Li2HgBr4 (space group Aem2); r2SCAN+SOC; volume per atom: 29.2 Å³/atom
C4HP5 (space group P21/c); rVV10; bulk modulus B0: 11 GPa
CrSrF6 (space group Fm-3m, cubic); PBEsol+DMFT; largest screened d-shell local moment in the paramagnetic phase: 1.954 Bohr magnetons; largest unscreened (instantaneous) d-shell local moment: 2.195 Bohr magnetons
GdCsO2 (space group P63/mmc, hexagonal), (0001) in-plane biaxial strain of +3%; GGA-PBEsol; unit cell dimension a: 3.666 angstrom; lattice constant c: 13.31 angstrom; mass per unit volume: 6.903 g/cm³; average nearest-neighbor distance ⟨dNN⟩: 2.557 angstrom; d_min(Gd–first shell): 2.384 angstrom; d_max from Gd to its first coordination shell: 2.384 angstrom
IrZrSr2O6 (space group C2/m, monoclinic); MACE-MPA-0 (machine-learned potential); bulk modulus B0: 152 GPa
ReWNb2Se8 (space group Pmm2, orthorhombic); r2SCAN+rVV10; bulk modulus B0: 48 GPa
RuNbLiSi (space group F-43m, cubic); GAM (remark: doubtful: the gap is so narrow that the bands may be inverted); mh* (harmonic average over directions): 0.617 m_0
Al5InSbAs5 (space group P3m1, trigonal); HSE; volume per atom: 24.8 Å³/atom
Ca2OF2 (space group P-3m1, trigonal); TASK; calculated minimum direct band gap: 7.163 eV
Lu3Pb7 (space group Cmmm); HSE; E_f: -0.32 eV/atom
CoMoNb2 (space group P4/mmm, tetragonal); r²SCAN; near-Fermi-level density of states (DOS, window half-width ≈ 0.2 eV): 0.577 states/eV per atom; mean magnitude of the group velocity on the Fermi surface: 3.972 10⁵ m/s; spin polarization near the Fermi level: 50.54 %; largest atomic spin magnetic moment: 1.581 Bohr magnetons
Y3AuIn5 (space group P-62m); LDA (remark: doubtful: it includes the strain energy of another functional's geometry); E_f: -0.65 eV/atom
PdNb3 (space group Pm-3n, cubic); HSE; lowest ω_opt(Γ) (< 0 if imaginary): 61.84 cm⁻¹
C6H12AgN2O8 (space group P-1, triclinic), (001) in-plane biaxial strain of +1.2%; r2SCAN+D3(BJ); d_max from N to its first coordination shell: 1.350 angstrom; strain perpendicular to the (001) plane: -1.387 %
NbTiPt2S8 (space group C2/m); r2SCAN+rVV10; E_f: -0.96 eV/atom
Ca4Sr2SeTe5 (space group C2/m, monoclinic), under uniaxial strain of +1% in the [010] direction; GGA-PBEsol; mh* (harmonic average over directions): 0.335 m_0; E_strain: 0.504 meV per atom; uniaxial stress σ (positive in tension): 0.533 GPa
ordered TiMo0.5W0.5Ag3Al3 (space group Fmmm, orthorhombic); PET-OMAD-S (machine-learned potential); volume per atom: 15.9 Å³/atom
Ni3PdCo (space group Imm2, orthorhombic), under uniaxial strain of +2.4% in the [001] direction; EAM (force field); E_strain: 2.008 meV per atom; uniaxial stress σ (positive in tension): 2.113 GPa
CoIr3 (space group I4/mmm, tetragonal), under uniaxial strain of +2% in the [001] direction; GGA-PBEsol; net magnetic moment μ: 0.30 μ_B/atom
HgBr2 (space group Cmc21), at 1.5 GPa; LDA (remark: doubtful); volume per atom: 26.3 Å³/atom [experiment: HgBr2 (Cmc21) at ambient pressure: volume 32.73 Å³/atom (diffraction)]
MnRh5 (space group P4/mmm, tetragonal); SevenNet-0 (machine-learned potential) (remark: doubtful: it relaxed to a cell whose proportions differ from the given one's by over 8%); volume per atom: 13.8 Å³/atom
CsSbTe2 (space group R3m, rhombohedral), +1.2% [0001]/[11-20] shear strain; LDA; calculated minimum direct band gap: 1.143 eV
ordered Sr2Mg0.5Zn0.5Sb2 (space group Cm, monoclinic), (001) in-plane biaxial strain of -1.5%; r²SCAN; volume per atom: 33.0 Å³/atom
ordered Hf0.5Ti2.5Ge2 (space group P4/m, tetragonal); GGA-PBEsol; E_f: -0.72 eV/atom
AuAg3Te2 (space group I4132, cubic); r²SCAN; calculated band gap: 0.30 eV [experiment: band gap 0.58 eV (cubic petzite, powder, 300 K, UV-Vis-NIR diffuse reflectance)]
InNb2 (space group I4/mmm, tetragonal); optB88-vdW; near-Fermi-level density of states (DOS, window half-width ≈ 0.2 eV): 0.907 states/eV per atom; mean magnitude of the group velocity on the Fermi surface: 3.287 10⁵ m/s
CuPN2 (space group I-42d, tetragonal); RPA@r2SCAN; E_f: -0.21 eV/atom
hexagonal FeGe, under uniaxial strain of +0.8% in the [11-20] direction; GGA-PBEsol; net magnetic moment μ: 0.65 μ_B/atom [experiment: unstrained FeGe (B20, P213): saturation moment per atom 0.5 μB (bulk, field-saturated helimagnet)]
Mo4WSi3 (space group I4/mcm, tetragonal), +2.25% [100]/[001] shear strain; r²SCAN; average nearest-neighbor distance ⟨dNN⟩: 2.510 angstrom; d_min(Si–first shell): 2.468 angstrom; d_max from Si to its first coordination shell: 2.852 angstrom
Ni2SiS4 (space group Fd-3m, cubic); MVS; near-Fermi-level density of states (DOS, window half-width ≈ 0.4 eV): 0.800 states/eV per atom
PtMg2Ca (space group Cmcm, orthorhombic); r²SCAN; volume per atom: 22.7 Å³/atom
CrCs2F4 (space group I4/mmm, tetragonal); PBEsol+DMFT (remark: not the ground state); largest screened d-shell local moment in the paramagnetic phase: 3.937 Bohr magnetons; largest unscreened (instantaneous) d-shell local moment: 3.960 Bohr magnetons